DFT results

Ba2La2As3 in No. 199 / r2SCAN / mass per unit volume 5.91 g/cc / formation energy with respect to competing phases 92 meV atom⁻¹ / cohesive energy per atom 4.38 eV atom⁻¹ / DOS at E_F 0.59 per eV per atom
α-AgSbS2 in No. 15 / r2SCAN+rVV10 / calculated band gap 1.5 eV; vs experiment: band gap = 1.7 eV (miargyrite)
RbY2AsS2 in P-3m1 / r2SCAN / mass per unit volume 4.18 g/cc / formation energy with respect to competing phases 6 meV atom⁻¹ / cohesive energy per atom 5.00 eV atom⁻¹
NaAcTc2O6 in No. 51 / r2SCAN+rVV10 / ΔH_f -2.3 eV atom⁻¹
LuFe2Si2 in No. 57 / r2SCAN / max. atomic moment 2.29 μB / saturation magnetization 0.00 T / energetic preference for ferromagnetism over the lowest-lying alternative ordering -112 meV per magnetic atom
VWB3 in No. 63 / PBE / shear modulus G 210 GPa / elastic modulus 513 GPa
CrF2 in No. 14, element: Cr / r2SCAN+U+V / average linear-response Hubbard U (r2SCAN) 5.85 eV / average intersite interaction V with the ligands from r2SCAN linear-response theory 1.39 eV
Mg5Ni2Mn5O7 in No. 123 / r2SCAN (remark: the magnetic order is undecided) / net magnetization 0.2 Bohr magnetons per atom
Mn6RhAl3 in No. 166 / r2SCAN / mass per unit volume 6.01 g/cc / cohesive energy per atom 3.89 eV atom⁻¹ / DOS at E_F 0.63 per eV per atom
CaAlSiN3 in No. 4 / r2SCAN / shear modulus G 101 GPa / elastic modulus 256 GPa
KNdTe2 in No. 227 / PBE (remark: 4f moments left out) / net magnetization 0.0 Bohr magnetons per atom
Ni2CoTeO6 in No. 146 / r2SCAN / max. atomic moment 2.51 μB / saturation magnetization 0.33 T / energetic preference for ferromagnetism over the lowest-lying alternative ordering -16 meV per magnetic atom
Cu4Rh5O10 in No. 12 / r2SCAN / max. atomic moment 0.15 μB / saturation magnetization 0.04 T / unsigned degree of spin polarisation at E_F 53 % / energetic preference for ferromagnetism over the lowest-lying alternative ordering 9 meV per magnetic atom
TiVAl5Si in P4/mmm / r2SCAN / mass per unit volume 3.71 g/cc / formation energy with respect to competing phases 70 meV atom⁻¹ / cohesive energy per atom 4.32 eV atom⁻¹ / DOS at E_F 0.43 per eV per atom
Cs3CdBrCl4 in No. 140 / r2SCAN+rVV10 / net magnetization 0.0 Bohr magnetons per atom
CuP2 in No. 14 / HSE06 / calculated band gap 1.1 eV; vs experiment: band gap = 1.51 eV (optical absorption edge at room temperature)
Tl2Ag2ICl3 in Fmm2 / r2SCAN+rVV10 / volume per atom 27 Å^3/atom
RhH in Fm-3m / r2SCAN / calculated band gap 0.0 eV
Ga2SnS4 in P3m1 / HSE06 / calculated min. direct gap 2.54 eV
HfTiMo in Imma / PBE / shear modulus G 38 GPa / elastic modulus 104 GPa
Ba7O4I6 in C2/m / r2SCAN+rVV10 / ΔH_f -2.4 eV atom⁻¹
CrMnCo4Si2 in P4/mmm / PBE / net magnetization 1.1 Bohr magnetons per atom
UIrGe2 in No. 71 / PBE / max. atomic moment 2.19 μB / saturation magnetization 0.13 T / unsigned degree of spin polarisation at E_F 60 % / energetic preference for ferromagnetism over the lowest-lying alternative ordering -18 meV per magnetic atom
CoSbF6 in No. 148 / r2SCAN+U / max. atomic moment 2.57 μB / saturation magnetization 0.00 T / energetic preference for ferromagnetism over the lowest-lying alternative ordering -1.5 meV per magnetic atom